Calculated properties

With PBE, we obtain for ScGa2 (P6/mmm) a crystal density of 5.71 g cm⁻³, a ΔE vs. competing phases of 19 meV atom⁻¹, a cohesive energy of 3.67 eV atom⁻¹ and a density of states at the Fermi energy of 0.44 per eV per atom.

Calculations on Rb2NaInF6 (C2/c, no. 15) with r2SCAN yield a V/N of 18.4 Å3/atom.

Calculations on Na2FeIO6 (R-3, no. 148) with r2SCAN yield a V/N of 11.0 Å3/atom.

As measured, MgI2 (P-3m1) has a formation enthalpy of -364.1 kJ/mol (quoted from a thermochemical compilation). Calculations on MgI2 (Pnnm) with r²SCAN+rVV10 yield a ΔHf of -1.16 eV atom⁻¹.